compound & symmetry & case & theory & remark & result & experimental value \\
\hline
Al$_{2}$CO & P-6m2, hexagonal & - & SevenNet-0 (machine-learned potential) & - & atomic volume 11 A^3/atom & - \\
anatase TiO2 & I41/amd & - & r2SCAN & - & atomic volume 11 A^3/atom & volume = 11.36 Å³/atom (diffraction) \\
As2Te2S & R3m & - & LDA & - & ΔH$_{f}$ -0.1 eV/atom & - \\
PbBi & Pm-3m & - & PBE+D3 & - & electronic density of states near the Fermi level (within about 0.2 eV) 0.598 states/eV per atom; average band velocity magnitude at E$_{F}$ 11.77 10⁵ m/s & - \\
AlFeCo$_{2}$ & Cmcm, orthorhombic & - & PBEsol & - & net magnetic moment μ 1.2 μ_B/atom & AlFeCo2 (Heusler, Fm-3m): saturation moment per atom = 1.3 μB (polycrystal, 4.2 K, SQUID magnetometry) \\
cubic AlLaO$_{3}$ & Pm-3m, cubic & (111)-plane biaxial strain: -1.2% & MACE-MPA-0 (machine-learned potential) & - & atomic volume 11 A^3/atom & unstrained AlLaO3 (Pm-3m): volume = 11.11 Å³/atom (diffraction) \\
Fe$_{2}$BiTiO$_{6}$ & R3, rhombohedral & - & r2SCAN & - & calculated electronic band gap 0.0 eV & - \\
Zn$_{5}$NiO$_{6}$ & P3m1, trigonal & (0001)-plane biaxial strain: +1% & PBEsol & - & a-axis length 3.258 Å; unit-cell edge length c 15.41 Å; mass per unit volume 5.647 g/cc; average nearest-neighbour interatomic distance 1.967 Å; shortest Zn nearest-neighbour distance 1.973 Å; longest Zn–X distance (X = first-shell neighbor) 2.000 Å & - \\
Ga$_{6}$AsSb$_{5}$ & Cm, monoclinic & - & r2SCAN & - & ΔH$_{f}$ -0.3 eV/atom & - \\
BaMgS2 & R-3m & - & PET-OMAD-S+D3(BJ) (machine-learned potential) & - & softest optical mode frequency at q = 0 (negative if unstable) 120.2 1/cm & - \\
Al$_{3}$CuNiPt & P3m1, trigonal & - & EAM (force field) & - & C$_{11}$ 140.4 GPa; C$_{12}$ 83.43 GPa; C$_{13}$ 59.95 GPa; C$_{33}$ 181.9 GPa; C$_{44}$ 10.52 GPa & - \\
In$_{3}$PSb$_{2}$ & I-4m2, tetragonal & +1.5% (001) biaxial strain, out-of-plane dimension fixed & PET-MAD-S 1.6 (machine-learned potential) & without LO-TO splitting & top zone-centre optical mode 264 1/cm & - \\
Ti$_{2}$SrSnO$_{6}$ & P4mm, tetragonal & - & MACE-MPA-0 (machine-learned potential) & doubtful: it relaxed to a cell whose proportions differ from the given one's by over 8% & ΔH$_{f}$ -2.8 eV/atom & - \\
PbHgS2 & R3m & on the lattice of PbCdS2 & LDA & - & calculated direct band gap 0.912 eV & - \\
L12 Pt$_{3}$Sc & Pm-3m, cubic & - & r2SCAN & - & C$_{44}$ 123.2 GPa; isotropic Poisson ratio (VRH) 0.301; longitudinal wave speed c$_{L}$ in a polycrystal 4.626 km s⁻¹; transverse elastic wave velocity in the polycrystal 2.469 km s⁻¹; Θ$_{D}$ (elastic) 327.2 K & - \\
CaFe2P2 & I4/mmm & - & PBEsol & - & out-of-plane (c-axis) ρλ product 12.82 10⁻¹⁶ Ω m² & - \\
cubic ZnS & - & - & r2SCAN & - & mass per unit volume 4.133 g/cc; average nearest-neighbour interatomic distance 2.334 Å; a-axis length 5.390 Å; mean distance between the sulfur site and the 4 closest atoms 2.334 Å & density = 4.1 g/cm³ (β (cubic), theoretical density), a = 5.41 Å (quoted from Landolt-Börnstein) \\
TiTa$_{5}$C$_{3}$Si$_{3}$ & Cm, monoclinic & - & PBE & - & electronic density of states near the Fermi level (within about 0.4 eV) 0.422 states/eV per atom & - \\
WSi$_{2}$ & Fm-3m, cubic & - & MACE-MPA-0 (machine-learned potential) & - & ΔH$_{f}$ 0.5 eV/atom & WSi2 (tetragonal, I4/mmm): formation enthalpy = -92.9 kJ/mol \\
CdMgS2 & R3m & - & PBEsol & - & ΔH$_{f}$ -1.0 eV/atom & - \\
L10 CuNi & - & (100)-plane biaxial strain: +1.5% & EAM (force field) & - & E$_{strained}$ − E$_{unstrained}$ 4.736 meV atom⁻¹; ⟨σ$_{∥}$⟩ (tension positive) 4.310 GPa & - \\
Li2NbSbO6 & R-3 & - & SevenNet-l3i5 (machine-learned potential) & - & C$_{44}$ 101.9 GPa; isotropic Poisson ratio (VRH) 0.247; longitudinal wave speed c$_{L}$ in a polycrystal 7.256 km s⁻¹; transverse elastic wave velocity in the polycrystal 4.207 km s⁻¹; Θ$_{D}$ (elastic) 625.9 K & - \\
VTlCs$_{4}$P$_{4}$ & I222, orthorhombic & - & LDA & - & atomic volume 32 A^3/atom & - \\
Ga3ScO6 & Cm & -3.6% biaxial strain in the (001) plane, other dimensions held & MACE-MPA-0 (machine-learned potential) & - & E$_{strained}$ − E$_{unstrained}$ 34.63 meV atom⁻¹; ⟨σ$_{∥}$⟩ (tension positive) -14.26 GPa & - \\